Computed values

Experimentally, PbSe (Fm-3m) has a formation enthalpy of -102.9 kJ/mol (298 K). We ran r2SCAN+rVV10 on clausthalite (PbSe) (initial structure: R3m) and found that its enthalpy of formation is -0.68 eV/atom.
We ran LDA on Ga2InN3 in P-3m1 (remark: doubtful: it includes the strain energy of another functional's geometry) and found that its enthalpy of formation is -0.19 eV/atom.
We ran MACE-MPA-0 (machine-learned potential) on tetragonal Ba$_{2}$NbO$_{6}$Ta in P4/mmm, no. 123 (remark: without LO-TO splitting) and found that its highest optical phonon frequency at Γ is 503 cm-1.
We ran TPSS on orthorhombic Fe$_{2}$Mo$_{2}$NbSc in Imm2, no. 44 and found that its DOS within ~0.2 eV of E$_{F}$ is 1.016 states/eV per atom.
When monoclinic ordered HfS$_{0.25}$Se$_{1.75}$ in Cm, no. 8 (under biaxial strain of +2.4% in the (100) plane, other dimensions fixed) is calculated with PBE+D3(BJ), the calculated min. direct gap is 0.560 eV.
When orthorhombic AuHO$_{2}$ in Pmn2$_{1}$, no. 31 (external pressure of 10 GPa) is calculated with GGA-PBE, the unit cell dimension a is 3.532 Å, the length of lattice vector b is 4.243 Å, the c-axis length is 5.135 Å, the D$_{calc}$ is 9.925 g/cc, the average nearest-neighbor distance is 1.402 Å and the mean distance between the gold site and the 6 closest atoms is 2.175 Å.
In the lab, ZnS (P63mc) shows a shear modulus of 33.3 GPa (single crystal), a Young's modulus of 87.3 GPa (single crystal), a C11 of 122 GPa (single crystal, ultrasonic), a C12 of 59 GPa (single crystal, ultrasonic) and a C13 of 46 GPa (single crystal, ultrasonic). When wurtzite ZnS in P63mc is calculated with GGA-PBE, the modulus of rigidity (Hill average) is 32.67 GPa, the VRH Young's modulus is 84.80 GPa, the elastic tensor component C$_{11}$ is 116.0 GPa, the elastic tensor component C$_{12}$ is 52.02 GPa and the elastic tensor component C$_{13}$ is 39.25 GPa.
When orthorhombic Ge$_{2}$O$_{8}$PbSi in Cmmm, no. 65 is calculated with GGA-PBEsol, the enthalpy of formation is -1.73 eV/atom.